Calculated properties

Zr2HfCN2 [P3m1] by SevenNet-l3i5 (machine-learned potential) -> C44 139.6 GPa
Sr2ZrNbO6 [P4/m] by MACE-MPA-0 (machine-learned potential) -> C44 65.66 GPa, ν (Hill average) 0.280, polycrystalline longitudinal sound velocity 6.752 km s⁻¹, speed of sound (shear waves, polycrystal) 3.730 km s⁻¹, Debye characteristic temperature from elastic data 514.0 K
Rb2InScSe4 [I-42m] by PET-OMat-S (machine-learned potential) -> C44 6.52 GPa
CoNiCu [I4mm] by MACE-MPA-0 (machine-learned potential) -> C44 108.9 GPa, ν (Hill average) 0.302, polycrystalline longitudinal sound velocity 5.579 km s⁻¹, speed of sound (shear waves, polycrystal) 2.973 km s⁻¹, Debye characteristic temperature from elastic data 440.6 K
Zr2PtNi [P4/mmm] by PET-OMat-S (machine-learned potential) -> C44 26.32 GPa, ν (Hill average) 0.450, polycrystalline longitudinal sound velocity 4.019 km s⁻¹, speed of sound (shear waves, polycrystal) 1.210 km s⁻¹, Debye characteristic temperature from elastic data 157.5 K
ordered InP0.75As0.25 [P3m1] by SevenNet-l3i5 (machine-learned potential) -> C44 27.00 GPa
AlFeO3 [R3c] by MACE-MPA-0 (machine-learned potential) (remark: not the ground state) -> C44 81.20 GPa, ν (Hill average) 0.296, polycrystalline longitudinal sound velocity 8.255 km s⁻¹, speed of sound (shear waves, polycrystal) 4.447 km s⁻¹, Debye characteristic temperature from elastic data 694.0 K
Pt [Fm-3m] by DFT (PBE) -> C44 63.98 GPa, ν (Hill average) 0.397, polycrystalline longitudinal sound velocity 3.958 km s⁻¹, speed of sound (shear waves, polycrystal) 1.633 km s⁻¹, Debye characteristic temperature from elastic data 220.2 K; vs expt.: C44 76.5 GPa (fcc), Poisson's ratio 0.39 (298 K), longitudinal speed of sound 3.96 km/s (polycrystal, 293 K), transverse speed of sound 1690 m/s (fcc), Debye temperature 240 K (calorimetric, low-temperature limit)
In4Ga2NSb5 [P3m1] by PET-OMAD-S (machine-learned potential) -> C44 17.39 GPa
Na4MgCu [I422] by PET-OMAD-S (machine-learned potential) -> C44 6.87 GPa
GaYN2 [P3m1] by SevenNet-0+D3(BJ) (machine-learned potential) (remark: doubtful: it relaxed to a cell whose proportions differ from the given one's by over 8%) -> C44 42.36 GPa, ν (Hill average) 0.387, polycrystalline longitudinal sound velocity 5.634 km s⁻¹, speed of sound (shear waves, polycrystal) 2.416 km s⁻¹, Debye characteristic temperature from elastic data 329.0 K
Th (thorium) [Fm-3m], started as I4/mmm by DFT-LDA -> C44 70.14 GPa, ν (Hill average) 0.198, polycrystalline longitudinal sound velocity 3.124 km s⁻¹, speed of sound (shear waves, polycrystal) 1.917 km s⁻¹, Debye characteristic temperature from elastic data 203.0 K; vs expt.: C44 47.8 GPa (fcc, single crystal, 300 K, adiabatic), Poisson's ratio 0.27 (fcc (α-Th), 298 K, annealed), longitudinal speed of sound 2850 m/s, or 2.85 km/s (fcc), transverse speed of sound 1.56 km/s (polycrystal, 293 K), Debye temperature 163 K (low temperature limit)
HfTaCSi [P4/mmm] by MACE-MPA-0 (machine-learned potential) -> C44 70.74 GPa, ν (Hill average) 0.263, polycrystalline longitudinal sound velocity 5.401 km s⁻¹, speed of sound (shear waves, polycrystal) 3.062 km s⁻¹, Debye characteristic temperature from elastic data 412.7 K
In3GaSe3S [P3m1] by PET-OMat-S+D3(BJ) (machine-learned potential) -> C44 9.56 GPa, ν (Hill average) 0.268
CoAl3 [P4/mmm] by MEAM (force field) -> C44 51.84 GPa, ν (Hill average) 0.309
PdPt2Ni9 [P4/mmm] by PET-OMat-S (machine-learned potential) -> C44 115.0 GPa
ScInAlN3 [P3m1] by PET-MAD-S 1.6 (machine-learned potential) -> C44 123.1 GPa
ZrSi (zirconium monosilicide) [Fm-3m], on the lattice of ZrAs by DFT (PBEsol) -> C44 22.65 GPa
ordered In0.5Ga0.5Sb [P3m1] by PET-MAD-S 1.6 (machine-learned potential) -> C44 20.37 GPa, ν (Hill average) 0.267, Vickers hardness HV from an empirical formula 3.695 GPa, polycrystalline longitudinal sound velocity 3.723 km s⁻¹, speed of sound (shear waves, polycrystal) 2.099 km s⁻¹, Debye characteristic temperature from elastic data 219.0 K
TiO2 (titanium dioxide) [P4_2/mnm], on the lattice of SnO2 by DFT (PBE) (remark: doubtful) -> C44 75.46 GPa, ν (Hill average) 0.161, polycrystalline longitudinal sound velocity 6.808 km s⁻¹, speed of sound (shear waves, polycrystal) 4.329 km s⁻¹, Debye characteristic temperature from elastic data 609.2 K; vs expt.: unstrained TiO2 (phase not stated): Poisson's ratio 0.28 (polycrystal, 298 K); unstrained TiO2 (rutile, P42/mnm): longitudinal speed of sound 9400 m/s (average value), transverse speed of sound 5.04 km/s, Debye temperature 752 K (350 to 700 K, calorimetric, average from high-temperature heat capacity, heat capacity Debye fit)
MoTaC2 [P-3m1] by MACE-MPA-0 (machine-learned potential) -> C44 174.8 GPa, ν (Hill average) 0.310, polycrystalline longitudinal sound velocity 7.530 km s⁻¹, speed of sound (shear waves, polycrystal) 3.948 km s⁻¹, Debye characteristic temperature from elastic data 590.2 K
Zr2Zn [I4/mmm] by PET-MAD-S 1.6 (machine-learned potential) -> C44 72.53 GPa, ν (Hill average) 0.342, polycrystalline longitudinal sound velocity 4.473 km s⁻¹, speed of sound (shear waves, polycrystal) 2.192 km s⁻¹, Debye characteristic temperature from elastic data 268.3 K
ordered InP0.25As0.75 [I-42m] by DFT (PBE) -> C44 35.16 GPa, ν (Hill average) 0.279, Vickers hardness HV from an empirical formula 4.008 GPa, polycrystalline longitudinal sound velocity 4.096 km s⁻¹, speed of sound (shear waves, polycrystal) 2.270 km s⁻¹, Debye characteristic temperature from elastic data 245.6 K
ordered Hg0.5Zn0.5Se0.5Te0.5 [R3m] by DFT (PBEsol) -> C44 16.43 GPa, ν (Hill average) 0.336, polycrystalline longitudinal sound velocity 3.313 km s⁻¹, speed of sound (shear waves, polycrystal) 1.648 km s⁻¹, Debye characteristic temperature from elastic data 180.5 K
Ba3Hf2SnO9 [P-3m1] by MACE-MPA-0 (machine-learned potential) -> C44 92.31 GPa
In2GaP2As [P3m1], on the lattice of In2GaP2Sb by PET-MAD-S 1.6 (machine-learned potential) -> C44 29.01 GPa, ν (Hill average) 0.224, polycrystalline longitudinal sound velocity 4.485 km s⁻¹, speed of sound (shear waves, polycrystal) 2.674 km s⁻¹, Debye characteristic temperature from elastic data 294.9 K
TiBiFe2O6 [R3] by MACE-MPA-0 (machine-learned potential) -> C44 21.00 GPa, ν (Hill average) 0.379, polycrystalline longitudinal sound velocity 5.137 km s⁻¹, speed of sound (shear waves, polycrystal) 2.265 km s⁻¹, Debye characteristic temperature from elastic data 330.6 K
BaGaGeH [P3m1] by MACE-MPA-0 (machine-learned potential) -> C44 32.17 GPa, ν (Hill average) 0.218, polycrystalline longitudinal sound velocity 3.757 km s⁻¹, speed of sound (shear waves, polycrystal) 2.255 km s⁻¹, Debye characteristic temperature from elastic data 266.5 K
Ga2AlP2Sb [P3m1], on the lattice of Ga2AlAs2Sb by SevenNet-0 (machine-learned potential) -> C44 22.78 GPa, ν (Hill average) 0.207, polycrystalline longitudinal sound velocity 4.147 km s⁻¹, speed of sound (shear waves, polycrystal) 2.522 km s⁻¹, Debye characteristic temperature from elastic data 281.7 K
Au (gold) by WC -> C44 35.06 GPa, ν (Hill average) 0.435, polycrystalline longitudinal sound velocity 3.283 km s⁻¹, speed of sound (shear waves, polycrystal) 1.112 km s⁻¹, Debye characteristic temperature from elastic data 146.1 K; vs expt.: C44 42.4 GPa (fcc, single crystal, 300 K), Poisson's ratio 0.42, longitudinal speed of sound 3.24 km/s (polycrystal, 295 K), transverse speed of sound 1200 m/s (293 K, hard drawn), Debye temperature 165 K (compiled low-temperature limit)
Fe2Pt3Pd3 [P4mm] by SevenNet-l3i5 (machine-learned potential) -> C44 80.33 GPa, ν (Hill average) 0.358, polycrystalline longitudinal sound velocity 4.695 km s⁻¹, speed of sound (shear waves, polycrystal) 2.211 km s⁻¹, Debye characteristic temperature from elastic data 301.1 K
HfW3C2 [P6_3/mmc] by PET-OMAD-S (machine-learned potential) (remark: doubtful: the cell is unstable against strain in DFT) -> C44 38.57 GPa